Simulation summary

r2SCAN predicts that Fe$_{3}$Ni$_{24}$Si$_{5}$ (Pm-3m, #221) has a formation enthalpy of -0.29 eV per atom.
r2SCAN predicts that PtInSi$_{2}$ (P2$_{1}$/c, #14) has a theoretical density of 8.08 g/cm³, a decomposition energy ΔE$_{d}$ (compound minus competing phases) of 71 meV per atom, a cohesive energy per atom of 4.68 eV per atom and a density of states at the Fermi energy of 0.16 per eV per atom.
r2SCAN+U predicts that Cu$_{2}$FeRh$_{3}$O$_{7}$ (P-1, #2) has an atomic volume of 11.7 Å3/atom.
r2SCAN+rVV10 gives CaMoO$_{3}$ (P2$_{1}$/m, #11) an atomic volume of 11.2 Å3/atom. Experimentally, CaMoO3 (Pnma) has a volume of 11.84 Å³/atom (diffraction).
r2SCAN predicts that Ti4Ta7Mn (P42/mmc) has a magnetic moment of 0.09 Bohr magnetons per atom.
r2SCAN gives a Fe$_{4}$Rh$_{3}$Ir$_{9}$(001) slab (P4/mmm, #123) a specific surface energy of 2.64 J/m^2.
r2SCAN+rVV10 gives HgThMoSe$_{6}$ (P2$_{1}$, #4) a theoretical density of 7.28 g/cm³, a decomposition energy ΔE$_{d}$ (compound minus competing phases) of 90 meV per atom, a cohesive energy per atom of 4.17 eV per atom and a density of states at the Fermi energy of 0.03 per eV per atom.
r2SCAN+U gives CaCu$_{3}$O$_{4}$ (P4/mmm, #123) a theoretical minimum direct energy gap of 1.70 eV.
r2SCAN gives AcNi$_{2}$Ge (R-3m, #166) a magnetic moment of 0.00 Bohr magnetons per atom.
r2SCAN gives CoRu (P6$_{3}$/mmc, #194) a magnetic moment of 0.00 Bohr magnetons per atom.
r2SCAN gives Li$_{2}$Ru$_{2}$Ge$_{2}$B (I4/mmm, #139) a theoretical density of 5.77 g/cm³, a decomposition energy ΔE$_{d}$ (compound minus competing phases) of 188 meV per atom, a cohesive energy per atom of 4.40 eV per atom and a density of states at the Fermi energy of 0.34 per eV per atom.
r2SCAN+U gives CrF$_{3}$ (chromium trifluoride) (Imma, #74) a theoretical density of 3.62 g/cm³ and a decomposition energy ΔE$_{d}$ (compound minus competing phases) of 12 meV per atom. In the lab, CrF3 (rhombohedral, R-3c) shows a density of 3.8 g/cm³.
PBEsol+DMFT at 600 K with J = 0.69 eV and a fixed double counting gives antiperovskite MgCo$_{3}$C (j: 0.69, double counting: fixed, bands: pbesol, kelvin: 600) a share of the density of states projected onto magnetic ions at the poorer gap edge in dynamical mean-field theory (0 if there is no gap or a wide band sets it) of 0.00 %.
r2SCAN+rVV10 gives the (210) surface of BaIn2BiSb (Pnma) a specific surface energy of 0.62 J/m^2.
r2SCAN predicts that Ti2MoFe6 (I41/amd) has an atomic volume of 13.1 Å3/atom.
r2SCAN predicts that ScMnAu4 (P4/mmm) has a magnetic moment of 0.00 Bohr magnetons per atom.